DFT results

Sr3Cu2Mg2P4 in P-3m1 | r²SCAN (remark: without LO-TO splitting) | top optical phonon 346 cm-1
Cu2SnS3 in Imm2, -2% biaxial strain in the (001) plane | MACE-MPA-0 (machine-learned potential) (remark: without LO-TO splitting) | top optical phonon 335 cm-1
Mo2S2SeTe in Cm, -2% biaxial strain in the (100) plane | HSE06+D3(BJ) (remark: without LO-TO splitting) | top optical phonon 469 cm-1
La3FeSn in P4mm | PET-OMat-S (machine-learned potential) (remark: without LO-TO splitting) | top optical phonon 169 cm-1
tetragonal RbNa2CuO2 in I4mm | PBEsol (remark: without LO-TO splitting) | top optical phonon 619 cm-1
tetragonal HfNbCu in P4/nmm | PET-MAD-S 1.6 (machine-learned potential) (remark: without LO-TO splitting) | top optical phonon 201 cm-1
monoclinic ScPt2Si2 in C2/m | PBEsol (remark: without LO-TO splitting) | top optical phonon 468 cm-1
MgMoN2 in P63/mmc, +4.5% biaxial strain in the (10-10) plane | PET-OMAD-S (machine-learned potential) (remark: without LO-TO splitting) | top optical phonon 729 cm-1
orthorhombic GeSe in Cmcm | r2SCAN+rVV10 (remark: without LO-TO splitting) | top optical phonon 323 cm-1; vs measured: GeSe (gamma, hexagonal layered, P63mc): highest zone-centre phonon = 269 cm⁻¹ (Raman spectroscopy)
tetragonal MgIrZn2 in I4/mmm | PET-MAD-S 1.6 (machine-learned potential) (remark: without LO-TO splitting) | top optical phonon 304 cm-1
orthorhombic Cd2Sn2SSe2Te in Pmm2, using the Sn2Pb2SSe2Te cell parameters | r²SCAN (remark: without LO-TO splitting) | top optical phonon 205 cm-1
tetragonal CaCo2Si2 in I4/mmm | PBEsol (remark: without LO-TO splitting) | top optical phonon 404 cm-1
trigonal Co2Sn2Ge in P-3m1 | r²SCAN (remark: without LO-TO splitting) | top optical phonon 204 cm-1
Na2AlGaTe4 in I-42m | SevenNet-l3i5+D3(BJ) (machine-learned potential) (remark: without LO-TO splitting) | top optical phonon 321 cm-1
cubic CaPbScIn in F-43m | PET-OMAD-S (machine-learned potential) (remark: without LO-TO splitting) | top optical phonon 178 cm-1
Mn3Zn2Al in Cmmm | r²SCAN (remark: without LO-TO splitting) | top optical phonon 311 cm-1
rhombohedral Pb5C2Ge3 in R3m, pressure: 4 GPa | PBEsol (remark: without LO-TO splitting) | top optical phonon 485 cm-1
monoclinic Au2HgSnSSe3 in Cm, using the Ag2HgSnSSe3 cell parameters | PBEsol (remark: without LO-TO splitting) | top optical phonon 288 cm-1
rhombohedral CoMn in R-3m | PET-OMat-S (machine-learned potential) (remark: without LO-TO splitting) | top optical phonon 236 cm-1
tetragonal BaCu2O2 in I41/amd | rigid-ion Morse (force field) (remark: doubtful: it relaxed to a cell whose proportions differ from the given one's by over 8%; without LO-TO splitting) | top optical phonon 670 cm-1
rhombohedral Mg2LaTaO6 in R-3 | r²SCAN (remark: without LO-TO splitting) | top optical phonon 775 cm-1
tetragonal WPt2Cu in P4/mmm, (100)-plane biaxial strain: -0.75% | PBEsol (remark: without LO-TO splitting) | top optical phonon 227 cm-1
monoclinic SrZnSeO5 in C2/c | HISS (remark: without LO-TO splitting) | top optical phonon 839 cm-1
cubic MgZrAuAg in F-43m | HSE06 (remark: without LO-TO splitting) | top optical phonon 238 cm-1
Na2HgSiSe4 in I-42m | HSE06 (remark: without LO-TO splitting) | top optical phonon 437 cm-1
tetragonal AgHg2ScSe4 in I-42m, using the AgHg2AlSe4 cell parameters | SOGGA (remark: without LO-TO splitting) | top optical phonon 289 cm-1
rhombohedral Sc2AuAl3 in R-3m | MACE-MPA-0 (machine-learned potential) (remark: without LO-TO splitting) | top optical phonon 401 cm-1
SrPtCuZn in R3m, +2.4% uniaxial strain along [1-100] | PET-OMat-S (machine-learned potential) (remark: without LO-TO splitting) | top optical phonon 212 cm-1
hexagonal SrHgSi in P63/mmc | HSE12s (remark: without LO-TO splitting) | top optical phonon 262 cm-1
tetragonal NbRuCu2 in P4/mmm | PET-MAD-S 1.6 (machine-learned potential) (remark: without LO-TO splitting) | top optical phonon 236 cm-1
cubic NaMgIrH6 in F-43m | MACE-MPA-0 (machine-learned potential) (remark: without LO-TO splitting) | top optical phonon 2082 cm-1
PbV2O6 in C2/m | PBEsol (remark: without LO-TO splitting) | top optical phonon 964 cm-1